HSE06 predicts that intermetallic SrAu2Ga2 (Fddd) has a density of states within about 0.2 eV of the Fermi energy of 0.405 states/eV per atom.
PBEsol predicts that intermetallic MnCo2PdNi4 (P-4m2) has a density of states within about 0.2 eV of the Fermi energy of 1.405 states/eV per atom, a spin polarisation near the Fermi level of -40.73 %, a largest on-site spin moment of 2.965 Bohr magnetons, a magnetocrystalline anisotropy energy E_MCA (positive favors an easy axis) of -0.013 meV per atom, a magnetocrystalline anisotropy energy density (positive for an easy axis) of -0.182 MJ/m³ and an orbital magnetic moment of the most magnetic element of 0.006 Bohr magnetons.
HSE12s gives Co3Ge3NiSi (R3) a density of states within about 0.2 eV of the Fermi energy of 0.263 states/eV per atom.
LDA gives AsS4Sc4 (C2/m) a density of states within about 0.2 eV of the Fermi energy of 0.239 states/eV per atom.
PBEsol+SOC predicts that the neptunium phosphide NpP (P63/mmc) has a density of states within about 0.2 eV of the Fermi energy of 1.553 states/eV per atom, a largest on-site spin moment of 3.170 Bohr magnetons and a maximum absolute local orbital moment of 2.684 Bohr magnetons. Experimentally, NpP (Fm-3m) has an ordered moment of 2.2 μB (for Np).
r2SCAN predicts that intermetallic TaMo3 (Immm) (uniaxially strained by -2% along [001]) has a density of states within about 0.2 eV of the Fermi energy of 0.435 states/eV per atom, a mean Fermi speed of 7.772 10⁵ m/s, a strain energy per atom of 5.958 meV per atom and a uniaxial tensile stress (negative in compression) of -5.832 GPa.
r2SCAN+D3(BJ)-ATM gives intermetallic Nb3Ru4In (R-3m) (biaxially strained by +1.5% in the (0001) plane) a density of states within about 0.2 eV of the Fermi energy of 1.050 states/eV per atom, a strain energy per atom of 8.135 meV per atom and a mean in-plane stress σ∥ (positive = tensile) of 5.252 GPa.
LDA predicts that the tin nitride Sn4N (Cmce) has a density of states within about 0.2 eV of the Fermi energy of 0.396 states/eV per atom.
LDA+SOC predicts that intermetallic Nb2WAl (P4/mmm) has a density of states within about 0.2 eV of the Fermi energy of 0.771 states/eV per atom and a mean Fermi speed of 3.047 10⁵ m/s.
HSE03 gives intermetallic Ru3Pt (Imm2) (in the unit cell of Ru3Ni) a density of states within about 0.2 eV of the Fermi energy of 0.761 states/eV per atom and a mean Fermi speed of 5.143 10⁵ m/s.
MS0 predicts that intermetallic Sc3Co2Al4 (P-6) (NSP calculation) has a density of states within about 0.2 eV of the Fermi energy of 0.431 states/eV per atom and a ΔE vs. the FM-initialized calculation of 119.5 meV per Co atom.
HSEsol predicts that intermetallic TaNbPd4 (Cmmm) (biaxially strained by +2% in the (001) plane) has a density of states within about 0.2 eV of the Fermi energy of 0.353 states/eV per atom, a strain energy per atom of 16.94 meV per atom and a mean in-plane stress σ∥ (positive = tensile) of 8.370 GPa.
LDA predicts that the iron titanium silicide FeTi2Si2 (C2/m) (biaxially strained by -2% in the (001) plane) has a density of states within about 0.2 eV of the Fermi energy of 0.513 states/eV per atom, a strain energy per atom of 13.74 meV per atom and a mean in-plane stress σ∥ (positive = tensile) of -8.210 GPa.
LDA gives L12 AlFe3 a density of states within about 0.2 eV of the Fermi energy of 0.989 states/eV per atom, a mean Fermi speed of 2.527 10⁵ m/s, a spin polarisation near the Fermi level of -3.86 % and a largest on-site spin moment of 1.989 Bohr magnetons. Experimentally, AlFe3 (Fm-3m) has an ordered moment of 2.14 μB (for Fe, Fe I site).
HISS predicts that intermetallic Zn8AlGa (C2/m) (under biaxial strain of -1.5% in the (001) plane, other dimensions fixed) has a density of states within about 0.2 eV of the Fermi energy of 0.229 states/eV per atom and a mean in-plane stress σ∥ (positive = tensile) of -3.011 GPa.
LDA predicts that intermetallic Sc2AuAl (P4/mmm) (in the unit cell of Sc2AuIn) has a density of states within about 0.2 eV of the Fermi energy of 0.723 states/eV per atom and a mean Fermi speed of 3.397 10⁵ m/s.
r2SCAN+rVV10 predicts that F5O2Pd (P1) (under an applied pressure of 0.5 GPa) has a density of states within about 0.2 eV of the Fermi energy of 0.676 states/eV per atom.
PBEsol gives the lanthanum palladium platinum silicide La2Pd4Pt2Si (C2/m) a density of states within about 0.2 eV of the Fermi energy of 0.400 states/eV per atom.
revTPSS gives theta-TaN (P-6m2) (-3.6% biaxial strain in the (10-10) plane, other dimensions held) a density of states within about 0.2 eV of the Fermi energy of 0.035 states/eV per atom.
r2SCAN predicts that Co2MgSi (Fm-3m) has a density of states within about 0.2 eV of the Fermi energy of 0.449 states/eV per atom, a mean Fermi speed of 2.795 10⁵ m/s, a modulus of rigidity (Hill average) of 110.7 GPa, an E_Hill of 277.7 GPa, a C11 of 313.9 GPa and a C12 of 125.6 GPa.
rSCAN predicts that intermetallic Ti3Cu (Pm-3m) (biaxially strained by +1% in the (110) plane) has a density of states within about 0.2 eV of the Fermi energy of 1.520 states/eV per atom and a mean Fermi speed of 1.669 10⁵ m/s.
PBEsol gives the vanadium cobalt silicide VCoSi (P-62m) (in the unit cell of MnCoSi) a density of states within about 0.2 eV of the Fermi energy of 1.091 states/eV per atom, a spin polarisation near the Fermi level of -1.81 % and a largest on-site spin moment of 0.036 Bohr magnetons.
PBEsol predicts that intermetallic Cr6IrRh (Pm-3) (under biaxial strain of +2% in the (001) plane, other dimensions fixed) has a density of states within about 0.2 eV of the Fermi energy of 1.607 states/eV per atom, a strain energy per atom of 18.97 meV per atom and a mean in-plane stress σ∥ (positive = tensile) of 12.14 GPa.
LDA predicts that Zr4TaC5 (I4/m) has a density of states within about 0.2 eV of the Fermi energy of 0.210 states/eV per atom.